crystal & symmetry & system & theory & remark & result & measured \\
\hline
La5Sb3 & P63/mcm & neutral La vacancy (5-fold site), 32-atom cell & LAK & doubtful & density of states within about 0.4 eV of the Fermi level 0.910 states/eV per atom & - \\
anatase IrO2 & I41/amd & - & DFT (PBEsol) & - & density of states within about 0.4 eV of the Fermi level 0.525 states/eV per atom & - \\
TiMoS4 & P-6m2 & neutral S vacancy (next to 3 Mo), 24-atom cell & r²SCAN+rVV10 & - & density of states within about 0.4 eV of the Fermi level 0.275 states/eV per atom & - \\
W2MoGe2Si4 & Cm & Zn substituting for Si (next to 2 Ge, 3 Mo, 3 Si and 2 W), 1 in 12 & DFT (PBEsol) & - & density of states within about 0.4 eV of the Fermi level 0.244 states/eV per atom & - \\
mercury barium copper oxide HgBa$_2$CuO$_4$ & P4/mmm, no. 123 & - & optB88-vdW & - & density of states within about 0.4 eV of the Fermi level 0.095 states/eV per atom & - \\
sodium iron antimonide NaFe$_4$Sb$_{12}$ & Im-3, no. 204 & - & DFT-LDA & - & density of states within about 0.4 eV of the Fermi level 0.687 states/eV per atom; spin polarisation near the Fermi level -65.12 %; largest spin moment on one atom 0.871 μB & ordered moment 0.25 μB (for Fe) \\
tungsten germanide W$_2$Ge$_3$ & I4/mmm, no. 139 & - & SCAN & - & density of states within about 0.4 eV of the Fermi level 0.512 states/eV per atom & - \\
ordered Mg$_{0.5}$Cd$_{0.5}$Se$_{0.25}$Te$_{0.75}$ & Pmmm, no. 47 & Cd$_{\mathrm{Mg}}^{0}$, calculated in a cell of 32 atoms & AM05 & - & density of states within about 0.4 eV of the Fermi level 0.176 states/eV per atom & - \\
chromium niobium sulfide CrNb$_3$S$_6$ & P6$_3$22, no. 182 & - & DFT-LDA & - & density of states within about 0.4 eV of the Fermi level 0.299 states/eV per atom; spin polarisation near the Fermi level 36.82 %; largest spin moment on one atom 2.558 μB & - \\
Zr2Mo2C3Si & P63mc & Al substituting for Si, 25% Al & r2SCAN meta-GGA & - & density of states within about 0.4 eV of the Fermi level 0.348 states/eV per atom & - \\
Sn$_2$CGe & P-4m2, no. 115 & - & PBE+D3(BJ) & - & density of states within about 0.4 eV of the Fermi level 0.211 states/eV per atom & - \\
m-TaS$_3$ & - & - & r2SCAN meta-GGA & - & density of states within about 0.4 eV of the Fermi level 0.114 states/eV per atom & - \\